Calculated properties

Ta2O5 [Pmm2, No. 25], +2% biaxial strain parallel to (001) by PBE → mean atomic volume 13 Å³/atom; vs lab value: unstrained Ta2O5 (Pmmm): volume 12.73 Å³/atom (diffraction)
Ge5SiN8 [Pm, No. 6], +2% biaxial strain parallel to (100) by PET-OMAD-S (machine-learned potential) → mean atomic volume 12 Å³/atom